crystal	symmetry	system	method	remark	calculated smallest direct gap [eV]	lab value
In4NAs3	R3m	(11-20) surface, 6.1 Å film	DFT-PBEsol	-	0.534	-
MgZnO2	P3m1	-	HSE06@PBE	-	3.598	MgZnO2 (alloy, P63mc): band gap 4.5 eV (film)
MoSSe	P63mc	-	DFT (r2SCAN)	-	1.688	-
RbKGeF6	P3m1, trigonal	(11-20) surface, 8.8 Å thick	DFT-PBE	-	5.269	-
InTl2GaSe4	P2/m, monoclinic	(110) surface, 10.2 Å thick	DFT-PBEsol	doubtful: the gap is so narrow that the bands may be crossed or inverted	0.057	-
InGaAl2N4	Cm, monoclinic	-	PBE0@PBE	-	3.578	-
InGaSeTe	P3m1, trigonal	2D slab, 1L	PBE+D3(BJ)	-	1.734	-
GeSi3	P2/m, monoclinic	(001) surface, 13.5 Å film with H-terminated surfaces	DFT-PBE	-	0.693	-